First-principles data

Compound; Symmetry; System; Method; Remark; Result; experiment
PdGaF6; P-1; -; DFT-r2SCAN; -; average DOS within approximately ±0.2 eV of the Fermi level 0.606 states/eV per atom; -
Nb5Ti2; R-3m; -; MACE-MPA-0 (machine-learned potential); -; "Hill shear modulus 12.92 GPa; E_Hill 37.55 GPa; elastic modulus C11 154.8 GPa; elastic modulus C12 130.4 GPa; elastic modulus C13 126.0 GPa; elastic modulus C33 146.9 GPa"; -
Zn6N; P-31m; -; DFT-HSE06; -; theoretical E_gap 0.0 eV; -
ZnSnS2; P-3m1; -; DFT-r2SCAN; -; theoretical E_gap 0.0 eV; -
Mg2GeO4; I-42d; -; DFT-PBEsol; without LO-TO splitting; top zone-centre optical mode 755 cm⁻¹; Mg2GeO4 (Fd-3m): highest zone-centre phonon = 777 cm⁻¹ (powder, Raman)
PbCaTl2Br6; Fm-3m; -; DFT-HSE06; -; "density 4.814 g/cm^3; mean nearest-neighbour (NN) spacing 3.109 Å; unit-cell parameter a 11.61 Å; avg. NN distance at the Tl site (12 neighbors) 4.107 Å"; -
NbNi2; Fd-3m; -; DFT-r2SCAN; -; E_f -0.2 eV atom⁻¹; -
BiCr2Te6; P-31m; ferromagnetic (0001) sheets with alternating magnetization; DFT-PBEsol; -; "average DOS within approximately ±0.4 eV of the Fermi level 0.436 states/eV per atom; maximum spin magnetic moment on a single atom 2.816 μB; ΔE vs. ferromagnetic start -46.23 meV per Cr atom"; -
C24H16S2; P21/c; pressure: 1.5 GPa; HSE06+D3; -; theoretical direct band gap 2.487 eV; -
ordered Sr2NBr0.5I0.5; R-3m; -; DFT-r2SCAN; -; "unit-cell parameter a 3.980 Å; length of lattice vector c 45.26 Å; density 4.697 g/cm^3; mean nearest-neighbour (NN) spacing 2.829 Å"; -
Sc4ZnMnSe8; F-43m; -; PET-OMat-S (machine-learned potential); -; E_f -1.4 eV atom⁻¹; -
AlMg2O4; I4/mmm; -; optPBE-vdW; -; theoretical E_gap 0.0 eV; -